HgTe (mercury telluride) in P63/mmc was studied in DFT (LDA), where its volume equals 32.6 Å³/atom. In experiments on HgTe (F-43m), the volume is 33.85 Å³/atom (diffraction).

Ta2ScYO8 in P2 ((001)-plane biaxial strain: +0.8%) was studied in SevenNet-l3i5 (machine-learned potential), where its volume equals 12.7 Å³/atom.

cubic Laves phase Rh2Sr was studied in DFT (LDA), where its volume equals 17.9 Å³/atom.

Within DFT (LDA), B2 GaCo ((001)-plane biaxial strain: -4.5%) is found to have a volume of 10.9 Å³/atom. As measured, unstrained GaCo (Pm-3m) has a volume of 11.98 Å³/atom (diffraction).

Within DFT (LDA), Pb2CuMgO4 in P4/mmm is found to have a volume of 15.0 Å³/atom.

Al4Cu2CoIr in Cmm2 (uniaxial [010] strain of +2.25%) was studied in MACE-MPA-0 (machine-learned potential), where its volume equals 13.2 Å³/atom.

Within DFT-PBE, GaAl5P6 in P31m is found to have a volume of 20.9 Å³/atom.

Ga5P2As3 in R3m ((0001)-plane biaxial strain: -4.5%) was studied in DFT-PBEsol, where its volume equals 20.1 Å³/atom.

cubic STO ((110)-plane biaxial strain: +2%) was studied in PET-OMat-S (machine-learned potential), where its volume equals 12.6 Å³/atom. When unstrained SrTiO3 (Pm-3m) is measured, the volume is 11.85 Å³/atom (diffraction).

Ba2LaTaO6 in R-3 was studied in DFT-PBE, where its volume equals 16.6 Å³/atom.

Within GFN1-xTB (tight binding), Al4GaP5 in Imm2 (at a pressure of 0.5 GPa) is found to have a volume of 21.5 Å³/atom.

In6Se7 in P21/m (uniaxial [100] strain of -1%) was studied in DFT-r2SCAN, where its volume equals 26.3 Å³/atom. Experiment gives unstrained In6Se7 (P21) a volume of 25.55 Å³/atom (diffraction).